Task: estimate the hybrid DFT (HSE06) result for zincblende ZnPo.
Answer: cell volume per atom 32 Å3/atom
Experimentally, it has a volume of 31.39 Å³/atom (diffraction).

Q: What does hybrid DFT (HSE06) give for Nd2 O12 S3 (C2/c, No. 15)?
A: The cell volume per atom is 14 Å3/atom.
Experiment gives it a volume of 13.85 Å³/atom (diffraction).

Q: What does r²SCAN+U+rVV10 give for Ba1 Co1 F1 O4 P1 (P212121, No. 19)?
A: The cell volume per atom is 13 Å3/atom.
Measurements on Ba1 Co1 F1 O4 P1 (P212121) find a volume of 13.10 Å³/atom (120 K, diffraction).

Q: What does DFT (r2SCAN) give for hexagonal Ti5Si3?
A: The cell volume per atom is 15 Å3/atom.
Experiment gives it a volume of 15.57 Å³/atom (diffraction).

Task: estimate the DFT (r2SCAN) result for Ti5VC5 (C2/m).
Answer: cell volume per atom 11 Å3/atom

Task: estimate the DFT (r2SCAN) result for Cu1 In1 Mg1 Te3 (Cm, No. 8).
Answer: cell volume per atom 32 Å3/atom

Task: estimate the DFT (r2SCAN) result for Y4Ni3Ge (Pm).
Answer: cell volume per atom 21 Å3/atom

Task: estimate the DFT (r2SCAN) result for Ag1 C2 Cd1 Ti4 (P-6m2, No. 187).
Answer: cell volume per atom 15 Å3/atom

Task: estimate the DFT (r2SCAN) result for TiV2N (P4/nmm).
Answer: cell volume per atom 12 Å3/atom

Task: estimate the DFT (r2SCAN) result for Ba1 Ge1 Mg1 (P4/nmm, No. 129).
Answer: cell volume per atom 29 Å3/atom
In the lab, it shows a volume of 28.42 Å³/atom (diffraction).

Task: estimate the hybrid DFT (HSE06) result for As4 Mg1 Si2 Zn1 (I-4, No. 82).
Answer: cell volume per atom 23 Å3/atom

Q: What does r²SCAN+rVV10 give for Al4 La1 Lu1 (F-43m, No. 216)?
A: The cell volume per atom is 21 Å3/atom.

Task: estimate the r²SCAN+U result for Fe4 O9 Ti2 (Cc, No. 9).
Answer: cell volume per atom 10 Å3/atom

Task: estimate the DFT (r2SCAN) result for Cu1 V2 (P21/m, No. 11).
Answer: cell volume per atom 13 Å3/atom

Q: What does DFT (r2SCAN) give for Ba5 Nb3 O13 (P63/m, No. 176)?
A: The cell volume per atom is 19 Å3/atom.

Task: estimate the DFT (r2SCAN) result for As6 Sc8 Se1 (Fm-3m, No. 225).
Answer: cell volume per atom 21 Å3/atom

Task: estimate the r²SCAN+rVV10 result for In2 S3 (I41md, No. 109).
Answer: cell volume per atom 30 Å3/atom
Measurements on In2 S3 (R-3c) find a volume of 21.83 Å³/atom (diffraction).

Q: What does DFT (r2SCAN) give for K2 Sn1 Te4 Zn1 (I-42m, No. 121)?
A: The cell volume per atom is 34 Å3/atom.

Q: What does DFT (r2SCAN) give for Ba2Pb3O8 (C2/m)?
A: The cell volume per atom is 18 Å3/atom.

Q: What does hybrid DFT (HSE06) give for Cd2ZnSe2S (Cmc21)?
A: The cell volume per atom is 26 Å3/atom.

Task: estimate the r²SCAN+rVV10 result for Nb2 Se1 (P4/nmm, No. 129).
Answer: cell volume per atom 19 Å3/atom
When Nb2 Se1 (C2/m) is measured, the volume is 18.51 Å³/atom (diffraction).

Q: What does r²SCAN+U give for Ba1 Fe1 K1 Na2 O18 Si4 Ti3 (P1, No. 1)?
A: The cell volume per atom is 13 Å3/atom.

Q: What does DFT (r2SCAN) give for Al3 Pt2 (P-3m1, No. 164)?
A: The cell volume per atom is 16 Å3/atom.

Q: What does BEEF-vdW give for Ba3 Ca1 Pd1 (Cm, No. 8)?
A: The cell volume per atom is 46 Å3/atom.

Task: estimate the DFT (r2SCAN) result for MnAl2O4 spinel (Fd-3m).
Answer: cell volume per atom 10 Å3/atom

Q: What does r²SCAN+U give for tetragonal CaWO4?
A: The cell volume per atom is 13 Å3/atom.
In experiments on it, the volume is 13.04 Å³/atom (298 K, diffraction).

Q: What does optB86b-vdW give for Ga1 Sr2 (C2/m, No. 12)?
A: The cell volume per atom is 39 Å3/atom.

Q: What does DFT (r2SCAN) give for CdGa4Sb4Se (Cm)?
A: The cell volume per atom is 29 Å3/atom.

Task: estimate the DFT (r2SCAN) result for Ta1 Tc2 Ti1 (Fm-3m, No. 225).
Answer: cell volume per atom 15 Å3/atom

Q: What does DFT (r2SCAN) give for La2 O2 Sn1 (I4/mmm, No. 139)?
A: The cell volume per atom is 24 Å3/atom.

Task: estimate the DFT (r2SCAN) result for antiperovskite Er3TlC.
Answer: cell volume per atom 23 Å3/atom

Q: What does DFT (r2SCAN) give for Cs2SnGe3O9 (P63/m)?
A: The cell volume per atom is 16 Å3/atom.
In experiments on it, the volume is 16.06 Å³/atom (diffraction).